Computed values

| crystal | symmetry | case | method | remark | result | lab value |
|---|---|---|---|---|---|---|
| Hf2 S2 Se1 Te1 | #44 | - | PET-MAD-S 1.6 (machine-learned potential) | - | shear modulus (Hill average) 25.63 GPa; Young's modulus (Hill average) 63.88 GPa; Poisson's ratio (Hill average) 0.246; longitudinal speed of sound in a polycrystal 3.381 km/s; transverse speed of sound in a polycrystal 1.962 km/s; elastic Debye temperature 218.6 K | - |
| SiO2 | P6222 | -1.2% uniaxial strain along [0001] | DFT-PBEsol | - | calculated band gap 5.6 eV | unstrained SiO2 (P3121): band gap 8.6 eV (XPS valence edge plus core-level electron energy loss onset) |
| ZrSnMoO6 | Cm | - | DFT (r2SCAN) | - | formation energy -2.5 eV/atom | - |
| TiNiSi-type TiPtGe | - | - | rVV10 | doubtful: the average over energy may be far from the value at the Fermi level itself, and can even change the other way | density of states within about 0.4 eV of the Fermi level 0.486 states/eV per atom | - |
| Al1 Au1 S1 Te1 | #24 | - | DFT (r2SCAN) | - | mean electron effective mass 0.13 m_e | - |
| Co3 Fe1 Si2 | #12 | at a pressure of 5 GPa | HSE12s | - | calculated band gap 0.0 eV | - |
| C9H7N3OS | #2 | - | HSE06+D3 | - | lattice constant a 6.627 Å; lattice constant b 8.073 Å; lattice constant c 9.290 Å; density 1.518 g/cm³; mean distance to the nearest neighbour 1.178 Å | a = 6.677, b = 8.191, c = 9.319 Å (single crystal, 298 K, single-crystal X-ray diffraction, on the paper's own axes) |
| Hf3 O8 Sc5 | #166 | - | DFT (r2SCAN) | - | formation energy -2.8 eV/atom | - |
| Ag1 Cl3 Co1 | #36 | - | PET-OMat-S+D3(BJ) (machine-learned potential) | - | lowest optical phonon at the zone centre (negative if imaginary) 14.06 cm⁻¹ | - |
| As2 Ba3 Bi1 Na3 | #189 | at a pressure of 4.5 GPa | hybrid DFT (HSE06) | - | volume 29 Å³/atom | - |
| Ag2 Cr1 Cu2 Te4 | #12 | - | DFT (r2SCAN) | - | mean distance from the Ag site to its 14 nearest neighbours 3.287 Å | - |
| Ag1 K5 O2 Se1 | #123 | - | AK13 | - | mean electron effective mass 1.36 m_e | - |